Calculated properties

LDA+SOC gives Zn₃S₂Te in P3m1, trigonal (-1.5% biaxial strain in the (0001) plane) a theoretical band gap of 0.0 eV.
DFT-HSE06 predicts that La₂RuCuZn₄ in Amm2, orthorhombic has a theoretical band gap of 0.0 eV.
DD-RSH-CAM gives spinel CdIn₂O₄ in Fd3̄m, cubic a theoretical band gap of 3.7 eV.
DFT-HSE06 predicts that KLiNb₂O₆ in R3m, rhombohedral has a theoretical band gap of 4.0 eV.
r2SCAN+D3(BJ)-ATM predicts that Ta₁₀MoW in C2/m, monoclinic (-0.75% biaxial strain in the (001) plane) has a theoretical band gap of 0.0 eV.
DFT (LDA) gives Zn2Pb3Te5 in I-4m2 (on the lattice of Zn2Hg3Te5) a theoretical band gap of 0.0 eV.
HSEsol predicts that GaPO₄ in I4̄, tetragonal has a theoretical band gap of 6.7 eV. In the lab, GaPO4 (P3121) shows a band gap of 7.1 eV.
B3LYP predicts that Ca₂SnGeS₄ in P2/m, monoclinic has a theoretical band gap of 2.4 eV.
DFT-HSE06 predicts that Ba2LaRuO6 in P-1 (+1% biaxial strain in the (100) plane) (remark: not the ground state) has a theoretical band gap of 2.2 eV.
AM05 predicts that SrCo2Al3 in P6/mmm has a theoretical band gap of 0.0 eV.
r2SCAN+SOC gives Al₅N₄P in Imm2, orthorhombic a theoretical band gap of 0.0 eV.
AM05 predicts that MgTiO3 in C2/m has a theoretical band gap of 3.6 eV. In experiments on MgTiO3 (R-3), the band gap is 3.7 eV (298 K).
DFT-HSE06 predicts that HfTaGa in P4/nmm, tetragonal has a theoretical band gap of 0.0 eV.
r2SCANh predicts that Mg4SeTe3 in Pm has a theoretical band gap of 3.2 eV.
DD-RSH-CAM predicts that ZnSnP₂ in P4̄m2, tetragonal (at 8 GPa) has a theoretical band gap of 1.5 eV. Measurements on ZnSnP2 (I-42d) at ambient pressure find a band gap of 1.67 eV (295 K, band-to-band photoluminescence).
rSCAN predicts that Sc₃GaN in Pm3̄m, cubic has a theoretical band gap of 0.0 eV.
DFT (LDA) gives Sc2Cl2IBr3 in P1 a theoretical band gap of 2.3 eV.
CAM-B3LYP predicts that In4Al3As2P5 in R3m has a theoretical band gap of 3.9 eV.
mBJ predicts that delafossite YCuO₂ in R3̄m, rhombohedral (+3% shear strain between [11-20] and [1-100]) has a theoretical band gap of 2.7 eV. When unstrained YCuO2 (phase not stated) is measured, the optical gap is 3.5 eV.
PBEsol+D3 gives LaAl2Si2 in P-3m1 (+1% biaxial strain in the (0001) plane) a theoretical band gap of 0.0 eV.
rVV10 predicts that PtTi2S3Se3 in P3m1 (on the lattice of PtZr2S3Se3) (remark: doubtful: the gap is so narrow that the bands may be crossed or inverted) has a theoretical band gap of 0.1 eV.
DFT-HSE06 gives NaAgZnSiTe4 in I-4 a theoretical band gap of 2.1 eV.
rev-vdW-DF2 predicts that PdPt₂TeS₄Se in P1, triclinic has a theoretical band gap of 0.0 eV.
r2SCAN+D4 predicts that CdF₂ in P4₂/mnm, tetragonal has a theoretical band gap of 3.6 eV. Experimentally, CdF2 (Fm-3m) has a band gap of 8.0 eV (approximate value).
DFT-HSE06 gives alpha-MoTe₂ (-0.5% uniaxial strain along [1-100]) a theoretical band gap of 1.2 eV. In the lab, unstrained MoTe2 (2H, P63/mmc) shows a band gap of 1.0 eV (indirect, bulk).
DFT-r2SCAN gives OsGe in P2₁3, cubic a theoretical band gap of 0.4 eV.
DFT-HSE06 gives HgZnSe₂ in Pmc2₁, orthorhombic a theoretical band gap of 1.0 eV.
DFT-PBEsol gives CaSc₂ZrO₆ in R3, rhombohedral a theoretical band gap of 4.4 eV.
DFT-PBEsol gives SnGe in R-3m (-2% biaxial strain in the (0001) plane) a theoretical band gap of 0.0 eV.
DFT-HSE06 predicts that Y₄HfZrZn₆ in C2/m, monoclinic has a theoretical band gap of 0.0 eV.
DFT-r2SCAN gives Cu₄SiGeTe₆ in Cm, monoclinic a theoretical band gap of 0.0 eV.
DFT (LDA) gives LaBN2 in R-3m (-2.25% biaxial strain in the (10-10) plane) a theoretical band gap of 2.5 eV.